Calculated properties

Within r2SCAN, LiMgH3 (R3c) is found to have a ρ of 1.22 g/cm³, an energy relative to competing phases of 9 meV per atom and a cohesive energy of 2.40 eV atom⁻¹.
Within a Pourbaix diagram (r2SCAN, with tabulated energies of ions and oxides), PdTiF₈ (Imm2) (pH: 7) is found to have a Pourbaix decomposition energy at pH 7 and 1.23 V of 0.77 eV atom⁻¹, a dissolved plus gaseous atom fraction on an O- and H-free basis (pH = 7, E = 1.23 V) of 80 % and a volume of O-bearing solid corrosion products normalized to the volume of material consumed (pH 7, 1.23 V) of 0.4.
BaSrNiPoO₆ (I4̄) (transition: Néel) was studied in r2SCAN+U fit to orders, where its Curie-Weiss temperature from energy mapping equals -302 K, its magnon bandwidth W from a fit to the energies of magnetic configurations equals 69 meV and its spin-wave velocity (total-energy mapping) equals 43.1 km s⁻¹.
Li₂AgBi (F4̄3m) (compare: mixture) was studied in RPBE, where its E_g (RPBE) equals 0.00 eV.
Zr₂Ti₄Ag₃ (I4/mmm) was studied in r2SCAN, where its G-modulus equals 45 GPa and its elastic modulus equals 119 GPa.
Within r2SCAN, Ta₂NiSi₂ (Immm) is found to have a net magnetization of 0.00 μB/atom.
Y2Mn2C3 (C2/m) was studied in r2SCAN, where its net magnetization equals 0.00 μB/atom.
NaAuSc₂O₄ (P3̄m1) was studied in r2SCAN, where its ρ equals 6.12 g/cm³, its energy relative to competing phases equals 27 meV per atom and its cohesive energy equals 5.76 eV atom⁻¹.
orthorhombic perovskite CaOsO₃ was studied in r2SCAN, where its volume equals 11.5 Å3/atom.
Within r2SCAN, B33 ZrCu is found to have a computed band gap of 0.00 eV.
Within PBE, trihafnium tetranitride (Cmmm) is found to have a volume of 13.2 Å3/atom. When Hf3N4 (I-43d) is measured, the volume is 10.75 Å³/atom (diffraction).
Tl₃Ag₂CuTe₃ (P6̄2m) was studied in r2SCAN+rVV10, where its G-modulus equals 13.8 GPa and its elastic modulus equals 36.8 GPa.
LiFe₃V₂O₈ (C2/m) was studied in r2SCAN+U, where its net magnetization equals 0.07 μB/atom.
Within r2SCAN+U, SrLaMnFeO6 (R3) is found to have a maximum local moment m_max of 3.91 Bohr magnetons, a J_s of 0.80 T and an energy change from FM to the most stable non-FM ordering of 21.3 meV per magnetic atom.
CoPO4 (Pnma) was studied in r2SCAN, where its computed band gap equals 0.58 eV.
PbLu₂O₄ (Cmcm) was studied in HSE06, where its volume equals 14.6 Å3/atom.